First-principles data

When trigonal tungsten tin telluride (WSnTe$_4$) (P3m1, trigonal) is calculated with LDA, the volume per atom is 26.9 Å3/atom. When hexagonal barium silver arsenide (BaAgAs) (P6$_3$/mmc, hexagonal) (+1.5% uniaxial strain along [0001]) is calculated with SevenNet-l3i5+D3(BJ) (machine-learned potential), the volume per atom is 27.6 Å3/atom. In the lab, unstrained BaAgAs (P63/mmc) shows a volume of 27.32 Å³/atom (diffraction). We ran GGA-PBEsol on rhombohedral Al$_5$B$_2$As$_7$ (R3m, rhombohedral) and found that its volume per atom is 20.3 Å3/atom. We ran PET-MAD-S 1.6 (machine-learned potential) on cubic Ti-Ir-Au compound Ti$_6$IrAu (Pm$\bar{3}$, cubic) (-1.5% uniaxial strain along [001]) and found that its volume per atom is 16.1 Å3/atom. We ran rSCAN on wurtzite AlP (P63mc) (at 4 GPa) and found that its volume per atom is 19.6 Å3/atom. We ran r²SCAN on Ge5Si3 (P3m1) and found that its volume per atom is 21.6 Å3/atom. When Al2YLuO6 (P4/mmm, No. 123) is calculated with MACE-MPA-0 (machine-learned potential), the volume per atom is 10.0 Å3/atom. We ran PBE+U on hexagonal gadolinium nickel boride (GdNi$_4$B) (P6/mmm, hexagonal) and found that its volume per atom is 12.6 Å3/atom. We ran LDA on IrPt2NiSi4 (Pm) (+3% biaxial strain in the (100) plane) and found that its volume per atom is 14.2 Å3/atom. When FeNiSi (Pnma) is calculated with GGA-PBE, the volume per atom is 11.3 Å3/atom. When tetragonal cadmium arsenide (CdAs$_2$) (I4$_1$22, tetragonal) is calculated with LDA, the volume per atom is 24.1 Å3/atom. We ran SevenNet-l3i5 (machine-learned potential) on rhombohedral potassium zinc phosphide (K$_4$ZnP$_2$) (R$\bar{3}$m, rhombohedral) (+1% biaxial strain in the (0001) plane) and found that its volume per atom is 35.5 Å3/atom. When unstrained K4ZnP2 (R-3m) is measured, the volume is 34.53 Å³/atom (diffraction).